{"formula": "C54-Si2Ti", "case": "-1.5% axial strain in the [010] direction", "xc": "DFT (PBEsol)", "dimensionless electron–phonon coupling λel-ph": 0.263, "conduction-electron mean free path at 300 K [nm]": 12.87}
{"formula": "fcc Ca", "sg": "Fm-3m", "experiment": "shear modulus 7.4 GPa (fcc), Young's modulus 20 GPa (fcc), C11 22.8 GPa (single crystal), C12 16 GPa (single crystal), C44 14 GPa (single crystal), Poisson's ratio 0.31 (polycrystal, 295 K)", "xc": "PET-OMAD-S (machine-learned potential)", "polycrystalline shear modulus in the Voigt-Reuss-Hill approximation [GPa]": 8.32, "Young's modulus (Voigt–Reuss–Hill average) [GPa]": 21.58, "elastic constant C11 [GPa]": 22.20, "elastic constant C12 [GPa]": 15.45, "elastic constant C44 [GPa]": 14.99, "ν_VRH": 0.297}
{"formula": "barium silver arsenide (BaAg2As2)", "sg": "#139", "case": "cell parameters taken from BaPd2As2", "xc": "PET-OMat-S (machine-learned potential)", "remark": "without LO-TO splitting", "highest optical phonon frequency at Γ [cm^-1]": 245}
{"formula": "Al3In", "sg": "Pm-3m", "xc": "DFT (PBEsol)", "bulk modulus B [GPa]": 65}
{"formula": "Ru-Co-Ni-Al compound RuCoNiAl3", "sg": "#99", "xc": "SevenNet-0 (machine-learned potential)", "remark": "without LO-TO splitting", "highest optical phonon frequency at Γ [cm^-1]": 356}
{"formula": "WC-type TaC", "sg": "P-6m2", "xc": "SCAN", "DOS within ~0.2 eV of EF [states/eV per atom]": 0.766, "mean Fermi velocity ⟨vF⟩ [10⁵ m/s]": 3.937}
{"formula": "AlB2-type B2Sc", "xc": "DFT (PBEsol)", "(ρλ)_ab [10⁻¹⁶ Ω m²]": 9.146, "c-axis resistivity scaling figure of merit (ρ0λ) [10⁻¹⁶ Ω m²]": 10.89}
{"formula": "tin lead telluride (SnPb3Te4)", "sg": "#221", "xc": "DFT (PBEsol)", "atomic volume [Å3/atom]": 32.8}
{"formula": "CNaOP", "sg": "#160", "xc": "DFT-LDA", "ΔEf [eV per atom]": -0.49}
{"formula": "magnesium sulfide (MgS)", "sg": "#216", "xc": "DFT (PBEsol)", "polycrystalline shear modulus in the Voigt-Reuss-Hill approximation [GPa]": 18.23, "Young's modulus (Voigt–Reuss–Hill average) [GPa]": 49.54, "elastic constant C11 [GPa]": 71.26, "elastic constant C12 [GPa]": 52.09, "elastic constant C44 [GPa]": 27.99, "maximum phonon frequency at Γ (simulation cell) [cm^-1]": 340.9}
{"formula": "B2 RuTi", "sg": "#221", "case": "(001) biaxial strain, ε = +1%", "xc": "PBE+rVV10L", "DOS within ~0.2 eV of EF [states/eV per atom]": 0.272, "mean Fermi velocity ⟨vF⟩ [10⁵ m/s]": 6.283, "polarization-averaged intraband plasma energy [eV]": 4.711, "in-plane Drude plasma frequency [eV]": 4.697, "ωp ∥ c [eV]": 4.740, "ρ × λ (directional average) [10⁻¹⁶ Ω m²]": 15.46}
{"formula": "CuAu-ordered GaP0.5As0.5", "case": "(001) biaxial strain, ε = -3%", "xc": "DFT (PBEsol)", "out-of-plane strain normal to (001) [%]": 2.583}
{"formula": "Pt-Ga compound Pt2Ga3", "sg": "#164", "case": "cell parameters taken from Ni2Ga3", "xc": "AM05", "DOS within ~0.2 eV of EF [states/eV per atom]": 0.170}
{"formula": "Zr2Fe", "sg": "I4/mcm", "experiment": "Debye temperature 261 K (polycrystal, calorimetric, relaxation calorimetry)", "xc": "PET-OMAD-S (machine-learned potential)", "elastic constant C44 [GPa]": 16.19, "ν_VRH": 0.400, "polycrystalline longitudinal elastic wave velocity vl [km/s]": 4.521, "speed of sound (shear waves, polycrystal) [km/s]": 1.843, "θD from the mean sound velocity [K]": 237.3}
{"formula": "AlBN2", "sg": "#115", "case": "(110) biaxial strain, ε = -1%", "xc": "PET-OMAD-S (machine-learned potential)", "E_strain [meV per atom]": 2.175, "half-trace of the in-plane stress tensor (compression negative) [GPa]": -4.461}
{"formula": "strontium zinc arsenide (SrZn2As2)", "sg": "#164", "xc": "DFT (PBEsol)", "atomic volume [Å3/atom]": 21.9}